First-principles data

- hexagonal silicon carbide (space group No. 194): PET-OMAD-S (machine-learned potential) volume 8.3 Å3/atom; vs expt.: SiC (R3m): volume = 10.33 Å³/atom (diffraction)